Calculations on CdSnSe₂ (P4mm) with r2SCAN+rVV10 yield a formation energy of -0.3 eV/atom.
Calculations on paraelectric LiNbO₃ (R-3c) with PBE yield a formation energy of -2.5 eV/atom. When LiNbO3 (rhombohedral, R3c) is measured, the formation enthalpy is -1342 kJ/mol (powder, 298 K, oxide melt solution calorimetry with thermochemical cycle).
Calculations on beta-cristobalite SiO₂ (I-42d) with PBEsol yield a formation energy of -2.8 eV/atom. In experiments on SiO2 (alpha quartz, P3121), the formation enthalpy is -910.94 kJ/mol.
Calculations on Mn₂SbBr (R3m) with LDA yield a formation energy of 0.0 eV/atom.
With PBE, we obtain for Zr₆SiGeO₁₆ (C2) a formation energy of -3.1 eV/atom.
Calculations on Pb₄SSe₂Te (Pm) with PET-OMAD-S (machine-learned potential) (remark: doubtful: it includes the strain energy of another functional's geometry) yield a formation energy of -0.5 eV/atom.
With MACE-MPA-0 (machine-learned potential), we obtain for Tl₂LaLuS₄ (C2/m) a formation energy of -1.5 eV/atom.
With PBE, we obtain for MgZnSSe (P3m1) a formation energy of -1.1 eV/atom.